DFT results

Q: What does HSE give for intermetallic RuAl2 (Pnma, orthorhombic)?
A: The calculated VBM–CBM gap is 0.00 eV.
As measured, RuAl2 (Fddd) has a band gap of 0.3 eV (polycrystal, 95% dense, Arrhenius fit of resistivity above 500 K).

Q: What does SevenNet-0 (machine-learned potential) give for MgCaPN3 (Cm, monoclinic) (1/1 SL)?
A: The bulk modulus B is 130 GPa.